Calculations on C3H4KN3O4 [C2/m, #12] with r²SCAN+rVV10 yield a mean atomic volume of 10.1 A^3/atom. In the lab, it shows a volume of 10.49 Å³/atom (150 K, diffraction).

With r2SCAN, we obtain for LaIr2B2N [I4/mmm] a Fermi-level DOS projected onto La 5d orbitals (per eV per La atom) of 0.24, a Fermi-level DOS projected onto La 4f orbitals (per eV per La atom) of 0.035, a Fermi-level DOS projected onto Ir 5d orbitals (per eV per Ir atom) of 0.17, a Fermi-level DOS projected onto B 2p orbitals (per eV per B atom) of 0.091 and a Fermi-level DOS projected onto N 2p orbitals (per eV per N atom) of 0.074.

Calculations on CoSeS [P213] with HSE06 yield a computed E_g (one spin channel) of 2.40 eV.

With r2SCAN, we obtain for Hf5Ru4Ag [P4/mmm, #123] a L* of 75, a CIELAB red-green coordinate a* of 0.00, a CIELAB b* (+ yellow, − blue) of 5 and a C*_ab of 5.

With r2SCAN, we obtain for BaPt4Sn2 [I4/mcm, #140] a per-atom electron population of the occupied Sn(5p) states of 2.8 and an E_F-referenced center of mass of the occupied Sn 5p partial DOS of -3.90 eV.

With r2SCAN, we obtain for BaAg6Zn2 [P4/mmm, #123] a N(E_F) of 0.41 per eV per atom.

Calculations on CoMn2V3(PO4)6 [P1, #1] with r²SCAN+U shifted to the HSE06 gap yield a long-wavelength refractive index of 1.99, a high-frequency dielectric constant of 3.96, a refractive index at 589 nm of 2.11, a long-wavelength birefringence of 0.081, a Δn at 589 nm of 0.211 and an absorption threshold for vertical transitions at α = 1 μm⁻¹ of 1.38 eV.

Calculations on Ba3FeIr2O9 [P63/mmc] with r²SCAN+U (remark: metallic, and in good metals electrons carry most of the heat) yield a bulk-to-shear modulus ratio of 2.34, a longitudinal wave speed c_L of 5.16 km/s, a v_t of 2.69 km/s, a v_m of 3.01 km/s, a Debye temperature of 376 K and an amorphous limit of the lattice thermal conductivity of 1.0 W/mK.